Calculations on KNaBa2Br6 (space group R3) with DFT-HSE06 yield a volume of 40 Å³ per atom. With DFT-HSE06, we obtain for α-silver gallium oxide (space group R-3m) a volume of 12 Å³ per atom. Experiment gives AgGaO2 (Pna21) a volume of 13.59 Å³/atom (293 K, diffraction).